[vdW-DF-cx] wurtzite MgS (No. 186), As_S, 6.25% As: calculated maximum gap around the Fermi energy = 2.397 eV, calculated energy separation between the highest filled and lowest empty states = 0.286 eV
[HSE] Hf3SnSe2S6, neutral Se_S (next to 2 Hf and 1 Sn) in a sheet, 36-atom cell: calculated maximum gap around the Fermi energy = 0.795 eV, calculated energy separation between the highest filled and lowest empty states = 0.795 eV
[r²SCAN] ordered In0.5Al0.5Sb (No. 115): calculated maximum gap around the Fermi energy = 0.930 eV, calculated energy separation between the highest filled and lowest empty states = 0.930 eV
[optB88-vdW] W3MoS7Se (No. 156): calculated maximum gap around the Fermi energy = 0.502 eV, calculated energy separation between the highest filled and lowest empty states = 0.502 eV
[HSE06@PBE] yttrium niobium oxide YNbO4 (No. 13): calculated maximum gap around the Fermi energy = 5.402 eV, calculated energy separation between the highest filled and lowest empty states = 5.402 eV; vs observed: YNbO4 (C2/c): optical gap 4.4 eV (at an unstated temperature, from Tauc plots of transmittance, on a single crystal)
[r²SCAN] Sc2InAl2N5 (R3m), O substituting for N (site 1 of 5), 6.67% O: calculated maximum gap around the Fermi energy = 1.835 eV, calculated energy separation between the highest filled and lowest empty states = 0.000 eV
[HSE06@PBE] zinc tin fluoride ZnSnF6 (No. 6), Pb_Sn, 1 in 4 (remark: doubtful): calculated maximum gap around the Fermi energy = 2.766 eV
[HSE06@PBE] WMoSeTe3 (No. 156), neutral W_Mo, 24-atom cell: calculated maximum gap around the Fermi energy = 1.124 eV, calculated energy separation between the highest filled and lowest empty states = 1.124 eV
[GGA-PBE] ScAlN2 (P3m1), neutral N vacancy (next to 3 Al and 1 Sc), 36-atom cell: calculated maximum gap around the Fermi energy = 1.422 eV, calculated energy separation between the highest filled and lowest empty states = 0.000 eV
[GGA-PBE] LiMg6GaO8 (P4/mmm), neutral O vacancy (next to 6 Mg), 32-atom cell: calculated maximum gap around the Fermi energy = 0.865 eV, calculated energy separation between the highest filled and lowest empty states = 0.865 eV
[HSE] GeS, 2D sheet: calculated maximum gap around the Fermi energy = 2.431 eV, calculated energy separation between the highest filled and lowest empty states = 2.431 eV
[HSE] defect chalcopyrite CdAl2Te4, Sb_Cd, 1 in 5: calculated maximum gap around the Fermi energy = 0.873 eV, calculated energy separation between the highest filled and lowest empty states = 0.753 eV, total spin magnetic moment of the cell = 1 μB, maximum local spin moment = 0.217 μB
[r²SCAN] beta-NaS (No. 194), Sb_S, under +1% of biaxial strain in the (0001) plane, 1 in 16: calculated maximum gap around the Fermi energy = 0.749 eV, calculated energy separation between the highest filled and lowest empty states = 0.000 eV
[r2SCAN+rVV10] stishovite (SiO2) (P42/mnm), F substituting for O, 1 in 16: calculated maximum gap around the Fermi energy = 4.986 eV, calculated energy separation between the highest filled and lowest empty states = 0.000 eV; vs observed: undoped SiO2 (P42/mnm): optical gap 8.75 eV (single crystal, 290 K, optical absorption threshold)
[GGA-PBE] Cu2Ga2SSe3 (No. 5), neutral v_Ga, 32-atom cell: calculated maximum gap around the Fermi energy = 0.369 eV, calculated energy separation between the highest filled and lowest empty states = 0.000 eV; vs observed: undoped CuGaS0.5Se1.5 (alloy, I-42d): band gap 1.87 eV (experimental value quoted from Samanta)
[RPBE] TiCl3, Sn substituting for Ti in a sheet, 25% Sn: calculated maximum gap around the Fermi energy = 1.079 eV, calculated energy separation between the highest filled and lowest empty states = 0.087 eV
[r²SCAN] Ge2SSe3 (C2), V substituting for Ge (next to 2 S and 2 Se), 1 in 12: calculated maximum gap around the Fermi energy = 0.865 eV, calculated energy separation between the highest filled and lowest empty states = 0.865 eV
[MS2] tin platinum selenide Sn3PtSe8 (No. 10): calculated maximum gap around the Fermi energy = 0.604 eV, calculated energy separation between the highest filled and lowest empty states = 0.604 eV
[B3LYP] Si6CN7 (No. 147), far pair (remark: doubtful: a missing or small moment may come from starting with too little spin, or none): calculated maximum gap around the Fermi energy = 3.870 eV, calculated energy separation between the highest filled and lowest empty states = 0.000 eV, total spin magnetic moment of the cell = 0.000 μB, maximum local spin moment = 0.000 μB
[GGA-PBEsol] Ruddlesden-Popper Ba2ZrO4: calculated maximum gap around the Fermi energy = 3.053 eV, calculated energy separation between the highest filled and lowest empty states = 3.053 eV
[HSE] ordered Ge0.5Si0.5O2 (No. 13): calculated maximum gap around the Fermi energy = 4.845 eV, calculated energy separation between the highest filled and lowest empty states = 4.845 eV
[HSE03] TiSiC2 (No. 160): calculated maximum gap around the Fermi energy = 1.938 eV, calculated energy separation between the highest filled and lowest empty states = 1.938 eV
[r²SCAN] As2Si3O9 (No. 176): calculated maximum gap around the Fermi energy = 5.364 eV, calculated energy separation between the highest filled and lowest empty states = 5.364 eV
[HSE06@PBE] MgZn2S2Se (No. 156): calculated maximum gap around the Fermi energy = 2.689 eV, calculated energy separation between the highest filled and lowest empty states = 2.689 eV